In the lab, unstrained MgO (Fm-3m) shows a volume of 9.34 Å³/atom (296 K, diffraction). With PW91, we obtain for MgO (magnesium oxide) (+0.75% uniaxial strain along [110]) an average volume per atom of 10 A^3/atom. Calculations on NiAs-type barium oxide (P6<sub>3</sub>/mmc, no. 194) (+0.5% biaxial strain in the (0001) plane) with PBE yield an average volume per atom of 21 A^3/atom. With PBE, we obtain for tetragonal MoO<sub>9</sub>W<sub>2</sub> (P4/mmm, no. 123) (at 10 GPa) an average volume per atom of 13 A^3/atom. With PET-MAD-S 1.6 (machine-learned potential), we obtain for tetragonal PbTe<sub>2</sub>Zn (P-4m2, no. 115) an average volume per atom of 37 A^3/atom. With GFN1-xTB (tight binding), we obtain for trigonal Ga<sub>2</sub>InP<sub>3</sub> (P3m1, no. 156) (+0.5% biaxial strain in the (0001) plane) an average volume per atom of 24 A^3/atom. With PBE, we obtain for ScGaAlN3 (Imm2) (+1% biaxial strain in the (001) plane) an average volume per atom of 10 A^3/atom. Calculations on CoAl2O4 (Fd-3m) (+2.4% biaxial strain in the (001) plane) with PBEsol yield an average volume per atom of 10 A^3/atom. With PET-OMAD-S+D3(BJ) (machine-learned potential), we obtain for InAlP2 (P-4m2) (-0.5% uniaxial strain along [110]) an average volume per atom of 22 A^3/atom.